Computed values

| Compound | Symmetry | System | Theory | Remark | net spin moment [μB per atom] | measured |
|---|---|---|---|---|---|---|
| Al1 Co5 | P4/mmm | in the Pt₅Al lattice | BEEF-vdW | - | 1.43 | - |
| Cl1 I3 Mo1 | P6₃mc | in the HfClI₃ lattice | r2SCAN meta-GGA | - | 0.40 | - |
| L10-ordered PtFe | - | (001) plane strained biaxially by +1.6%, remaining dimensions unchanged | DFT (PBEsol) | not the ground state | 0.00 | unstrained PtFe (P4/mmm): net moment = 1.7 μB/atom |
| TaRhCoPt | Pmmm | +1% uniaxial strain along [001] | DFT (PBEsol) | - | 0.17 | - |
| Al2 Co1 Cu4 | R3̄m | - | HSEsol | - | 0.24 | - |
| ordered EuS₀.₅Te₀.₅ | P4/mmm | +3% uniaxial strain parallel to [100] | r2SCAN meta-GGA | - | 3.50 | - |
| Fe1 K2 O6 Ru1 | R3m | - | r2SCAN meta-GGA | - | 0.18 | - |
| Ba2 Ni1 Pt1 Sb2 | P6̄m2 | - | PBEsol+SOC | - | 0.04 | - |
| Ba4 Cu1 O5 | I4/m | in the Ca₄CuO₅ lattice | r2SCAN meta-GGA | - | 0.10 | - |
| Al4 La1 Mo1 | Pmma | in the LaFeAl₄ lattice | r2SCAN meta-GGA | - | 0.16 | - |
| Co1 F6 Na2 | Fm3̄m | - | r2SCAN meta-GGA | - | 0.56 | - |
| Lu1 Ni2 O6 Ta1 | R3 | - | PBEsol+U | - | 0.00 | - |
| Ba4 O12 Ru2 Ta1 Zr1 | R3̄m | - | HSE06 hybrid DFT | - | 0.15 | - |
| C1 Cs1 O5 Pu1 | P6₃/mmc | - | LDA+U | - | 0.38 | - |
| Mn1 Ru1 Si2 | P2₁ | in the MnFeSi₂ lattice | r2SCAN meta-GGA | - | 0.25 | - |
| Hg2 Mn2 Se1 Te3 | P3m1 | - | WC | - | 1.24 | - |